Computed values

DFT (PBEsol) run on Nb2O2F3 (space group C2/c), +3% biaxial strain in the (001) plane finished: lattice parameter a = 13.32 Å, length of lattice vector b = 5.315 Å, unit cell dimension c = 5.581 Å, volumetric mass density = 4.955 g/cm^3, mean distance to the closest neighbouring atom = 2.025 Å, minimum first-shell distance around F = 2.080 Å; vs expt.: Nb2O2F3 (C2/c): b = 5.161 Å (X-ray diffraction, on the paper's own axes)
DFT (PBEsol) run on PdRu5Ge2Si (space group Amm2), at a pressure of 3 GPa finished: lattice parameter a = 3.726 Å, length of lattice vector b = 10.94 Å, unit cell dimension c = 6.091 Å, volumetric mass density = 10.50 g/cm^3, mean distance to the closest neighbouring atom = 2.403 Å, average distance from the Ru site to its first coordination shell = 2.625 Å